DFT results

According to mBEEF, AlB2-type yttrium disilicide ([0001] axis strained uniaxially by +2%) (remark: doubtful) has an energy relative to the unstrained cell of 1.844 meV/atom.
At the HISS level, Tl2MnSiTe4 in I-42m shows a mean electron effective mass of 0.40 m_e.
According to r2SCAN, CoRu7 in Fm-3m (lattice parameters set to CoNi7 values) has a mean distance to the nearest neighbour of 2.464 Å and a mean distance from the Ru site to its 12 nearest neighbours of 2.464 Å.
According to TM, NbCo3Si2 in P4/mmm has a density of states within about 0.2 eV of the Fermi level of 0.440 states/eV per atom, a spin polarisation near the Fermi level of 43.26 % and a largest spin moment on one atom of 0.562 μB.
According to HSE06, In3GaN2As2 in Pmm2 has a computed band gap of 0.00 eV.
At the r2SCAN+SOC level, Pd4AuCuSn4 in Pm ([010] axis strained uniaxially by +1.2%) shows a density of states within about 0.2 eV of the Fermi level of 0.325 states/eV per atom.
According to PBEsol, RuCo4Ni3 in Pmmm has a volume of 10.7 Å³/atom.
At the r2SCAN level, Cu4Co8Sn3Si in R-3m (pressure: 4 GPa) shows a density of states within about 0.4 eV of the Fermi level of 0.903 states/eV per atom, a spin polarisation near the Fermi level of -51.73 % and a largest spin moment on one atom of 1.093 μB.
At the PBEsol level, 9R-barium ruthenate in R-3m (biaxially strained by +1% in the (0001) plane) shows a density of states within about 0.4 eV of the Fermi level of 0.601 states/eV per atom, an energy relative to the unstrained cell of 1.602 meV/atom and a mean in-plane stress, positive in tension of 2.187 GPa.
According to SevenNet-l3i5 (machine-learned potential), Ag6GeSO8 in I41/amd (biaxially strained by -0.5% in the (001) plane) has a volume of 14.6 Å³/atom. Experimentally, unstrained Ag6GeSO8 (I41/amd) has a volume of 14.42 Å³/atom (diffraction).
According to r2SCAN, RuPt3GeSi3 in R3 has a computed band gap of 0.00 eV.
At the PET-OMat-S (machine-learned potential) level, Hf2Ir2Co2GaAl in P-4m2 shows a lowest optical phonon at the zone centre (negative if imaginary) of 90.63 cm⁻¹.
At the BEEF-vdW level, Hf2CoPd9 in P4/mmm shows a formation energy of -0.54 eV/atom.
At the HSE06+BSE level, thorium nitride fluoride in R-3m (remark: doubtful) shows a binding energy of the lowest direct exciton of 0.523 eV and a refractive index at 589 nm with excitons of 2.352.
According to r2SCAN, Zr2CrMnCo2 in Cmcm (biaxially strained by -3% in the (100) plane) (remark: doubtful: it relaxed to a cell whose proportions differ from the given one's by over 8%) has a density of states within about 0.4 eV of the Fermi level of 0.851 states/eV per atom, a spin polarisation near the Fermi level of -9.20 %, a largest spin moment on one atom of 2.828 μB, an energy relative to the unstrained cell of 20.17 meV/atom and a mean in-plane stress, positive in tension of -5.790 GPa.
At the HSE06 level, Lu2Cu2SrPbS6 in Amm2 shows a computed smallest direct gap of 2.694 eV and a hole mass (harmonic mean over directions) of 1.544 m_e.
According to r2SCAN, MgWMn2B4 in Pmmm (remark: doubtful) has a bulk modulus of 200 GPa.
At the LDA level, USn3 in P4/mmm (+4.5% biaxial strain in the (110) plane) shows a volume of 24.5 Å³/atom. In the lab, unstrained USn3 (Pm-3m) shows a volume of 24.38 Å³/atom (diffraction).
At the PBEsol level, BaPdF5 in Immm (biaxially strained by +0.5% in the (001) plane) shows a volume of 18.9 Å³/atom.
At the LDA level, HgCd4S3Se2 in Imm2 shows a hole mass (harmonic mean over directions) of 0.132 m_e.
At the PET-OMat-S (machine-learned potential) level, gallium antimonate in C2/m ([010]–[001] shear strain: +2.25%) shows an energy relative to the unstrained cell of 0.910 meV/atom and a shear stress of 0.993 GPa.
According to LDA, Si5CSn4 in R3m (biaxially strained by +1% in the (11-20) plane) has a density of states within about 0.2 eV of the Fermi level of 0.085 states/eV per atom.
According to HISS, Co3Pt4Cu5 in P3m1 (-0.75% uniaxial strain along [11-20]) has a density of states within about 0.4 eV of the Fermi level of 0.310 states/eV per atom, a spin polarisation near the Fermi level of 1.73 % and a largest spin moment on one atom of 1.955 μB.
At the MS0 level, Ni3Co4Al in P4/mmm shows a formation energy of -0.25 eV/atom.